Calculated properties

formula & space group & system & experiment & method & remark & result \\
\hline
ScN & P-6m2 & - & ScN (Fm-3m): volume = 11.46 Å³/atom (diffraction) & hybrid DFT (HSE06) & - & atomic volume 11.6 Å³/atom \\
RuSn$_2$ & I4/mcm & - & - & GAM & - & density of states within about 0.4 eV of the Fermi energy 0.782 states/eV per atom \\
ZrAu$_2$In & Pmmm & - & - & vdW-DF3-opt1 & doubtful & average band velocity magnitude at E$_F$ 5.601 10⁵ m/s \\
Sn$_2$Ge$_2$PAs$_3$ & C2 & - & - & DFT (r2SCAN) & - & E$_f$ 0.16 eV atom⁻¹ \\
Ta$_4$Cr & R$\bar{3}$m & on the lattice of V4Cr & - & DFT-PBEsol & - & density of states within about 0.2 eV of the Fermi energy 0.779 states/eV per atom \\
ordered AlP$_{0.8}$Sb$_{0.2}$ & I$\bar{4}$ & - & - & PET-MAD-S 1.6 (machine-learned potential) & - & elastic-constant Debye temperature T$_D$ 454.9 K \\
SnGeSi$_2$O$_8$ & Cmmm & - & - & DFT (LDA) & - & E$_f$ -2.49 eV atom⁻¹ \\
V$_3$Re$_5$ & P4/mmm & - & - & DFT (r2SCAN) & - & 300 K lattice-scattering resistivity in the basal plane 15.95 μΩ cm; phonon-limited resistivity along the c axis at room temperature 23.59 μΩ cm; total EPC strength λ 0.623; mean free path l$_e$ of conduction electrons at room temperature 4.900 nm \\
Cd$_2$GeSiAs$_4$ & I$\bar{4}$ & - & - & PET-MAD-S 1.6 (machine-learned potential) & without LO-TO splitting & highest-frequency Γ mode without LO–TO splitting 371 cm-1 \\
Rb$_2$NaInICl$_3$ & Pm & - & - & DFT (r2SCAN) & - & E$_f$ -1.73 eV atom⁻¹ \\
Al4NAs2Sb & I-4 & - & - & BEEF-vdW & - & E$_f$ -0.41 eV atom⁻¹ \\
As$_2$OSe$_2$ & P2$_1$ & - & - & SevenNet-0+D3(BJ) (machine-learned potential) & - & E$_f$ -0.42 eV atom⁻¹ \\
WCu$_2$In & P4/mmm & - & - & PET-MAD-S 1.6 (machine-learned potential) & - & second-order elastic constant C$_{44}$ 45.57 GPa; Hill-averaged Poisson ratio 0.349; isotropic aggregate V$_P$ 4.006 km s⁻¹; polycrystalline transverse sound velocity 1.928 km s⁻¹; elastic-constant Debye temperature T$_D$ 261.8 K \\
Cd$_2$ScPd$_2$ & C2/m & - & - & rev-vdW-DF2 & - & calculated band gap 0.00 eV \\
Mo$_2$ZnC & P$\bar{6}$m2 & - & - & PET-OMAD-S (machine-learned potential) & - & Hill-averaged shear modulus G$_H$ 97.48 GPa; VRH Young's modulus 251.8 GPa; second-order elastic constant C$_{11}$ 336.4 GPa; second-order elastic constant C$_{12}$ 178.2 GPa; second-order elastic constant C$_{13}$ 109.7 GPa; second-order elastic constant C$_{33}$ 350.7 GPa \\
Sr$_2$Au$_3$Pb & R$\bar{3}$m & - & - & DFT (r2SCAN) & - & atomic volume 25.0 Å³/atom \\
EuZn & P4/mmm & - & EuZn (Pm-3m): volume = 27.61 Å³/atom (diffraction) & DFT (r2SCAN) & - & atomic volume 25.8 Å³/atom \\
GeO$_2$ & Ima2 & - & GeO2 (rutile, P42/mnm): band gap = 4.68 eV (10 K, optical absorption) & hybrid DFT (HSE06) & - & calculated band gap 5.66 eV \\
Hf$_2$V$_3$Cu & R$\bar{3}$m & - & - & MACE-MPA-0 (machine-learned potential) & - & Hill-averaged shear modulus G$_H$ 37.74 GPa; VRH Young's modulus 102.7 GPa; second-order elastic constant C$_{11}$ 166.2 GPa; second-order elastic constant C$_{12}$ 113.8 GPa; second-order elastic constant C$_{13}$ 83.92 GPa; second-order elastic constant C$_{33}$ 206.9 GPa \\
BaLaSi$_2$Ge$_2$ & P$\bar{3}$m1 & - & - & DFT (r2SCAN) & - & electrical resistivity at 300 K 60.8 μΩ cm \\
BiPO$_4$ & Cmcm & - & BiPO4 (phase not stated): band gap = 3.85 eV & QSGW & - & calculated band gap 6.52 eV \\
MgIn$_2$ZrN$_4$ & I$\bar{4}$2m & - & - & hybrid DFT (HSE06) & - & calculated smallest valence-to-conduction band gap at the same k-point 3.018 eV \\
MoTe$_2$ & P$\bar{6}$m2 & - & MoTe2 (P21/m): formation enthalpy = -84 kJ/mol (powder, 298.15 K, quoted from O'Hare and Hope) & TPSS & doubtful: it includes the strain energy of another functional's geometry & E$_f$ -0.26 eV atom⁻¹ \\
PdIn$_2$ & I4/mcm & +1.6% biaxial strain in the (100) plane, other dimensions held & - & DFT (r2SCAN) & doubtful & density of states within about 0.2 eV of the Fermi energy 0.363 states/eV per atom \\
TiSe & P6$_3$/mmc & +1% uniaxial strain along [0001] & - & hybrid DFT (HSE06) & without LO-TO splitting & highest-frequency Γ mode without LO–TO splitting 273 cm-1 \\
SnGeTiO$_6$ & P312 & on the lattice of SnGeSiO6 & - & GW (G0W0 from PBEsol) & - & calculated band gap 5.04 eV \\
Rb2MgZn2Se4 & C2/m & - & - & DFT-PBEsol & doubtful & hole effective mass (harmonic mean over directions) 0.547 mₑ \\
Mg6SSe2Te3 & Pm & - & - & DFT-PBEsol & - & polycrystalline transverse sound velocity 1.971 km s⁻¹; elastic-constant Debye temperature T$_D$ 215.4 K \\
NaAgYInI$_6$ & R3 & +2% biaxial strain in the (0001) plane & - & hybrid DFT (HSE06) & - & atomic volume 41.4 Å³/atom \\
MgCdSSe & P3m1 & at 1.5 GPa & - & WC & - & atomic volume 24.8 Å³/atom \\
PbHg$_4$Se$_4$Te & I$\bar{4}$m2 & on the lattice of CdHg4Se4Te & - & HISS & - & calculated smallest valence-to-conduction band gap at the same k-point 0.854 eV \\
Sr$_6$SiGeO$_2$ & Imm2 & at 2 GPa & - & hybrid DFT (HSE06) & - & calculated band gap 0.55 eV \\